{"formula": "Co2Pt2GeSi3", "sg": "Pm", "xc": "PBEsol", "average of the 10 shortest interatomic distances from the Pt site [angstrom]": 2.633}
{"formula": "Cr3FeSi4", "sg": "R3", "xc": "PBE", "V/N [Å3/atom]": 12}
{"formula": "Pt2CuAl", "sg": "P4/mmm", "case": "(100) plane strained biaxially by -0.5%", "xc": "PBE", "V/N [Å3/atom]": 14}
{"formula": "ordered Hf0.5Ti0.5S2", "sg": "Pc", "xc": "PET-OMat-S (machine-learned potential)", "B_0 [GPa]": 93}
{"formula": "CaZrO3", "sg": "P4mm", "case": "on the lattice of PbZrO3", "xc": "PBE", "remark": "doubtful", "hole effective mass (harmonic mean over directions) [mₑ]": 1.709}
{"formula": "alpha-GeSe", "sg": "Pnma", "case": "-1% biaxial strain in the (100) plane", "xc": "LDA", "V/N [Å3/atom]": 21, "measured": "unstrained GeSe (Pnma): volume = 22.57 Å³/atom (diffraction)"}
{"formula": "ordered AlP0.25As0.75", "sg": "Amm2", "case": "at the lattice parameters of Ga4PAs3", "xc": "rSCAN", "calculated electronic band gap [eV]": 1.7}
{"formula": "BaMn2Sb2O8", "sg": "R-3", "xc": "PBE+U", "magnetic moment per atom [μB per atom]": 0.0}
{"formula": "Au5Bi", "sg": "R32", "xc": "PET-OMAD-S (machine-learned potential)", "remark": "without LO-TO splitting", "maximum zone-center phonon frequency (no LO-TO splitting) [cm⁻¹]": 127}
{"formula": "HfZrTi2Cr8", "sg": "P3m1", "xc": "PET-OMat-S (machine-learned potential)", "B_0 [GPa]": 182}
{"formula": "NbPtSe4", "sg": "P2/m", "xc": "PBE+D3(BJ)", "lattice parameter a [angstrom]": 5.646, "length of lattice vector b [angstrom]": 3.624, "lattice parameter c [angstrom]": 6.240, "calculated density [g cm⁻³]": 7.856, "average nearest-neighbor distance ⟨d_NN⟩ [angstrom]": 2.553, "∠(a, c) of the conventional cell [degrees]": 90.77}
{"formula": "t-HfO2", "case": "at 9 gigapascals", "xc": "vdW-DF-cx", "remark": "doubtful: it includes the strain energy of another functional's geometry", "ΔH relative to the CaF₂-type structure [meV per atom]": -13.07}
{"formula": "CoPd3Ni2Si3", "sg": "I-4m2", "case": "at 6 gigapascals", "xc": "r²SCAN", "lattice parameter a [angstrom]": 3.884, "lattice parameter c [angstrom]": 16.42, "calculated density [g cm⁻³]": 7.776, "average nearest-neighbor distance ⟨d_NN⟩ [angstrom]": 2.369, "shortest Si–neighbor distance in the first coordination shell [angstrom]": 2.365, "maximum first-shell Si–neighbour separation r_max [angstrom]": 2.382}
{"formula": "NaAu2N", "sg": "P4/mmm", "xc": "RPBE", "remark": "without LO-TO splitting", "maximum zone-center phonon frequency (no LO-TO splitting) [cm⁻¹]": 406}
{"formula": "InBi", "sg": "Fm-3m", "xc": "RPBE", "remark": "without LO-TO splitting", "maximum zone-center phonon frequency (no LO-TO splitting) [cm⁻¹]": 79}
{"formula": "Pb2FeNbO6", "sg": "P4/mmm", "xc": "PBE", "N(E) within ~0.2 eV of E_F [states/eV per atom]": 0.235, "spin polarisation near the Fermi level [%]": -46.87, "highest spin moment of any atom [Bohr magnetons]": 3.631, "measured": "PbFe0.5Nb0.5O3 (alloy, rhombohedral perovskite, R3): ordered moment = 0.8 μB (polycrystal, for Fe, 77 K, neutron diffraction)"}